## orthorhombic Li8Pr7Ge10 (Cmmm, no. 65)
r²SCAN+rVV10 results
mean atomic volume: 20.7 A^3/atom
experiment: volume 20.47 Å³/atom (200 K, diffraction)

## cubic NiGaSn (F-43m, no. 216)
PBEsol results
mean atomic volume: 17.1 A^3/atom

## Ba2NH (R-3m)
r²SCANh results
mean atomic volume: 24.0 A^3/atom
experiment: volume 23.97 Å³/atom (293 K, diffraction)

## BaAs (P-62m)
r²SCAN+rVV10 results
mean atomic volume: 35.8 A^3/atom